According to MS2, Sc6TeO12 [R-3] has a calculated smallest direct gap of 4.228 eV.
At the DFT-HSE06 level, InCaI3 [P21/m, monoclinic] shows a calculated smallest direct gap of 3.558 eV and a hole mass (harmonic mean over directions) of 0.694 m_e.
According to SCAN+rVV10, Mo2WSe4Te2 [P-6m2, hexagonal] has a calculated smallest direct gap of 0.626 eV.
According to DFT-HSE06, cubic zinc telluride (under +3.38% shear between [110] and [001]) has a calculated smallest direct gap of 2.026 eV, a hole mass (harmonic mean over directions) of 0.252 m_e, an energy relative to the unstrained cell of 3.287 meV/atom and a shear stress of 1.079 GPa. Experiment gives unstrained ZnTe (F-43m) a band gap of 2.39 eV (2 K). Experiment gives unstrained ZnTe (zincblende, F-43m) a hole mass of 0.65 m_e (300 K).
At the SCAN+rVV10 level, ordered Sn0.25Ge0.75S0.5Te0.5 [R-3m, rhombohedral] (remark: doubtful: the gap is so narrow that the bands may be crossed or inverted) shows a calculated smallest direct gap of 0.137 eV.
At the B1WC level, RaAs2O6 [P-31m, trigonal] shows a calculated smallest direct gap of 5.322 eV.
According to DFT-r2SCAN, silicon disulfide (SiS2) [C2/c, monoclinic] has a calculated smallest direct gap of 2.182 eV.
According to RS-DDH, Sn2HfPbO6 [P4mm] has a calculated smallest direct gap of 3.497 eV.